Compound & Symmetry & Case & measured & Method & Remark & Result \\
\hline
MgCd₄ZnTe₆ & P3m1 & antimony at the tellurium position (SbTe) (site 5 of 6), doped with 4.17% antimony & - & HSE06 & doubtful & calculated maximum bandgap in the neighbourhood of the Fermi energy 1.298 eV \\
In₂Al₄P₅Sb & Cm & - & - & GW (G₀W₀@r2SCAN) & - & calculated maximum bandgap in the neighbourhood of the Fermi energy 1.075 eV; calculated energy gap between occupied and unoccupied states 1.075 eV \\
Ga₁₄PbAl₁₀N₂₅ & P1 & - & - & TASK & - & calculated maximum bandgap in the neighbourhood of the Fermi energy 2.126 eV; calculated energy gap between occupied and unoccupied states 0.409 eV \\
Al₃B₅N₅P₃ & P1 & neutral antisite phosphorus on the aluminum sublattice (PAl) (site 3 of 3), supercell size: 32 atoms & - & HSE06+D3 & - & calculated maximum bandgap in the neighbourhood of the Fermi energy 1.756 eV; calculated energy gap between occupied and unoccupied states 1.756 eV \\
Cd₅SSe₄ & I4̄ & - & - & LDA & - & calculated maximum bandgap in the neighbourhood of the Fermi energy 0.369 eV; calculated energy gap between occupied and unoccupied states 0.369 eV \\
K₂CdTiO₄ & I4̄ & - & - & RS-DDH & - & calculated maximum bandgap in the neighbourhood of the Fermi energy 5.627 eV; calculated energy gap between occupied and unoccupied states 5.627 eV \\
wurtzite CdTe & - & cobalt at the cadmium position (CoCd), site fraction 1/18 & CdTe (wurtzite, P63mc): band gap 1.53 eV (nanostructure, micro-photoluminescence) & PBEsol0 & doubtful: the step to a band edge, which was taken from another method's bands, may not hold here & calculated maximum bandgap in the neighbourhood of the Fermi energy 2.079 eV; calculated energy gap between occupied and unoccupied states 2.079 eV \\
LiLa₂AuO₂Se₂ & P4̄m2 & - & - & PBE0-1/3 & - & calculated maximum bandgap in the neighbourhood of the Fermi energy 3.436 eV; calculated energy gap between occupied and unoccupied states 3.436 eV \\
Mg₇ZnO₈ & Cm & neutral missing oxygen atom (VO) (site 2 of 8), supercell size: 32 atoms & - & HISS & - & calculated maximum bandgap in the neighbourhood of the Fermi energy 3.348 eV; calculated energy gap between occupied and unoccupied states 3.348 eV \\
AgZnGaS₃ & Cm & mercury at the silver position (HgAg), site fraction 1/6 & - & HSE06 & - & calculated maximum bandgap in the neighbourhood of the Fermi energy 1.492 eV; calculated energy gap between occupied and unoccupied states 0.000 eV \\
VTiTaO₆ & P4₂nm & - & - & r2SCAN & - & calculated maximum bandgap in the neighbourhood of the Fermi energy 1.155 eV; calculated energy gap between occupied and unoccupied states 0.471 eV \\
triclinic CuWO₄ & - & - & band gap 2.3 eV & HSEsol & not the ground state; doubtful & calculated maximum bandgap in the neighbourhood of the Fermi energy 2.758 eV \\
K₃TaSeTe₃ & R3m & bismuth at the tellurium position (BiTe), site fraction 1/12 & - & HISS & - & calculated maximum bandgap in the neighbourhood of the Fermi energy 0.924 eV; calculated energy gap between occupied and unoccupied states 0.807 eV; cell spin magnetic moment 1 μ_B; maximum local spin moment 0.311 μ_B \\
Pb₃CdSn₃Te₇ & P1 & neutral missing tin atom (VSn) (site 2 of 3), supercell size: 28 atoms & - & HSE06 & - & calculated maximum bandgap in the neighbourhood of the Fermi energy 0.666 eV; calculated energy gap between occupied and unoccupied states 0.000 eV \\
Ga3AlN4 & I-42m & neutral Ga-on-Al antisite, 32-atom cell & Ga3AlN4 (alloy, P63mc): band gap 3.95 eV (film, 106 nm, 300 K, spectroscopic ellipsometry) & PBEsol & - & calculated maximum bandgap in the neighbourhood of the Fermi energy 2.157 eV; calculated energy gap between occupied and unoccupied states 2.157 eV \\
wolframite-type GaTaO₄ & P2/c & rhenium at the tantalum position (ReTa), site fraction 1/4 & undoped GaTaO4 (P2/c): band gap 4.61 eV (powder, diffuse reflectance) & r2SCAN+rVV10 & doubtful & calculated maximum bandgap in the neighbourhood of the Fermi energy 1.802 eV \\
Ga4As3Sb & Pmm2 & - & GaAs0.75Sb0.25 (alloy, F-43m): band gap 1.08 eV (film, 300 K, photoemission) & MS0 & - & calculated maximum bandgap in the neighbourhood of the Fermi energy 0.283 eV; calculated energy gap between occupied and unoccupied states 0.283 eV \\
CaMg2PBi & P3m1 & neutral Bi vacancy, 45-atom cell & - & LDA & - & calculated maximum bandgap in the neighbourhood of the Fermi energy 0.819 eV; calculated energy gap between occupied and unoccupied states 0.000 eV \\
La₃ScO₆ & R3̄ & neutral missing scandium atom (VSc) (site 2 of 2), supercell size: 40 atoms & - & PBEsol & - & calculated maximum bandgap in the neighbourhood of the Fermi energy 4.025 eV; calculated energy gap between occupied and unoccupied states 0.000 eV \\
Mg₂Sn₂GeO₈ & C2/m & neutral missing oxygen atom (VO) (next to 3 Mg and 1 Sn), supercell size: 26 atoms & - & LC-ωPBE & - & calculated maximum bandgap in the neighbourhood of the Fermi energy 7.971 eV; calculated energy gap between occupied and unoccupied states 7.971 eV \\
Ga₄NP₂As & Pmm2 & silicon at the arsenic position (SiAs), site fraction 1/4 & - & HSE06 & - & calculated maximum bandgap in the neighbourhood of the Fermi energy 0.381 eV; calculated energy gap between occupied and unoccupied states 0.000 eV \\
GaAl₇As₈ & Amm2 & mercury at the aluminum position (HgAl) (site 4 of 4), site fraction 1/21 & - & HSE06 & - & calculated maximum bandgap in the neighbourhood of the Fermi energy 1.877 eV; calculated energy gap between occupied and unoccupied states 0.000 eV \\
Al₅Sb₃Se₃ & Pmm2 & - & - & HSE06 & - & calculated maximum bandgap in the neighbourhood of the Fermi energy 1.498 eV; calculated energy gap between occupied and unoccupied states 1.498 eV \\
MgTa2O6 & P42/mnm & C substituting for O (site 1 of 2), 1 in 24 & undoped MgTa2O6 (P42/mnm): band gap 4.28 eV (absorption edge in optical transmission) & DSH & - & calculated maximum bandgap in the neighbourhood of the Fermi energy 2.681 eV; calculated energy gap between occupied and unoccupied states 2.681 eV; cell spin magnetic moment 2 μ_B; maximum local spin moment 1.099 μ_B \\